compound & space group & case & functional & remark & result & expt. \\
\hline
ScTlGeI6 & P312 & - & DFT (PBEsol) & - & calculated Eg 1.98 eV & - \\
MgZn4O5 & I4/m & - & HSE06 hybrid DFT & - & me* 0.25 m0 & - \\
AgZnPO4 (silver zinc phosphate) & I-4 & - & r2SCAN meta-GGA & - & mean atomic volume 13.5 Å^3/atom & AgZnPO4 (P21/c): volume = 14.08 Å³/atom (296 K, diffraction) \\
monoclinic TaBiBa2O6 & - & - & HSE06 hybrid DFT & - & calculated density 8.055 g/cm3; nearest-neighbor distance averaged over all atoms 2.167 Å; lattice parameter a 10.44 Å; lattice parameter b 6.037 Å; c-axis length 6.094 Å; conventional unit-cell parameter β 125.3 deg & - \\
Al2ZnNiCa & I4mm & - & DFT (PBEsol) & - & density of states within about 0.2 eV of the Fermi energy 0.567 states/eV per atom; G_VRH 31.99 GPa; Young's modulus (Voigt–Reuss–Hill average) 84.32 GPa; elastic stiffness coefficient c11 103.5 GPa; elastic stiffness coefficient c12 57.62 GPa; elastic stiffness coefficient c13 65.07 GPa & - \\
ordered In0.25Ga0.75P0.25Sb0.5As0.25 & Pmm2 & under uniaxial strain of -3% in the [001] direction, other dimensions fixed & DFT-LDA & doubtful: the gap is so narrow that the bands may be crossed or inverted & calculated Eg 0.03 eV & - \\
La2AuZnSi2 & P-6m2 & - & HSEsol & - & mean atomic volume 22.5 Å^3/atom & - \\
YNaAs2O7 & C2 & -2% uniaxial deformation along [100] & r2SCAN+D3(BJ)-ATM & - & calculated smallest direct gap 4.677 eV & - \\
Cd6TeS4Se & Cm & - & DFT (PBEsol) & - & frequency of the highest optical mode at Γ in the computed cell 285.8 1/cm; ΔH_mix relative to Cd6S5Se (P31m) and Cd6Te5Se (P31m) 8.089 meV per atom & - \\
Pt2MnMg & Pmmm & +0.75% uniaxial deformation along [110] & r2SCAN meta-GGA & - & largest Mg–ligand distance in the first coordination shell 2.959 Å; average transverse strain -0.253 % & - \\
AgNiCo & I4mm & - & HSE06 hybrid DFT & doubtful: the cell isn't fully relaxed & density of states within about 0.2 eV of the Fermi energy 0.307 states/eV per atom; spin polarisation of the electronic states near the Fermi level -22.48 %; maximum site-projected spin moment 2.046 Bohr magnetons & - \\
Na5H4F & C2/m & - & r2SCAN meta-GGA & - & me* 0.56 m0 & - \\
Pd5ZnAs & P4/mmm & - & r2SCAN meta-GGA & - & mean atomic volume 15.4 Å^3/atom & - \\
Zn2MgTe3 & P3m1 & - & HSE06 hybrid DFT & - & calculated Eg 2.30 eV & - \\
BaCuInSn & R3m & - & TM & - & density of states within about 0.2 eV of the Fermi energy 0.531 states/eV per atom; mean carrier speed at the Fermi energy 3.874 10⁵ m/s & - \\
ordered AlP0.8As0.2 & I-4m2 & -1.2% uniaxial deformation along [100] & MS-B86bl & - & calculated Eg 1.71 eV & - \\
Zn2SnO4 & Cmmm & - & HSE06 hybrid DFT & - & mean atomic volume 11.8 Å^3/atom & - \\
GaCuAg4As & P4/mmm & - & DFT-LDA & doubtful: it includes the strain energy of another functional's geometry & ΔEf 0.14 eV atom⁻¹ & - \\
HfSnS2Se2 & P3m1 & - & TASK & - & calculated smallest direct gap 1.976 eV & - \\
B4AlSb3As2 & Imm2 & +1.5% uniaxial deformation along [001] & WC & - & density of states within about 0.2 eV of the Fermi energy 0.071 states/eV per atom & - \\
Tl2Cu6Se3S & Cm & - & r2SCAN meta-GGA & doubtful: the cell and its end members may not have kept one structure & ΔH_mix relative to TlCu3Se2 (C2/m) and TlCu3S2 (C2/m) 5.466 meV per atom & - \\
Ta2PtCu3 & R-3m & - & HSE06 hybrid DFT & without LO-TO splitting & maximum zone-center phonon frequency (no LO-TO splitting) 344 1/cm & - \\
Ag4Cu4Ge & I4/mmm & - & MS-B86bl & doubtful & density of states within about 0.2 eV of the Fermi energy 0.257 states/eV per atom & - \\
Zn2CaSi2 & I4/mmm & - & DFT-LDA & - & mean atomic volume 17.0 Å^3/atom & - \\
HgCa2F6 & Immm & +2.4% biaxial (001) strain at constant perpendicular cell length & DFT-LDA & - & calculated Eg 2.84 eV & - \\
AlCu2Ca & P63/mmc & - & r2SCAN+D3(BJ)-ATM & - & mean atomic volume 18.8 Å^3/atom & - \\
Na2Sc2S3Te & C2 & - & DFT (PBEsol) & without LO-TO splitting & maximum zone-center phonon frequency (no LO-TO splitting) 360 1/cm & - \\
Hf2NiS4 & Cm & - & r2SCAN meta-GGA & - & frequency of the highest optical mode at Γ in the computed cell 382.3 1/cm & - \\
ScBaSiF & P4/nmm & +1.5% biaxial (100) strain at constant perpendicular cell length & HISS & - & calculated Eg 1.51 eV & - \\
cubic perovskite BaNbO3 & Pm-3m & - & r2SCAN meta-GGA & - & mean atomic volume 13.8 Å^3/atom & volume = 13.18 Å³/atom (diffraction) \\
ordered SrBr1.75Cl0.25 & P-43m & - & DFT (PBEsol) & - & ΔEf -2.33 eV atom⁻¹ & - \\
Nb3B4 & Immm & - & r2SCAN meta-GGA & - & largest Nb–ligand distance in the first coordination shell 2.575 Å & - \\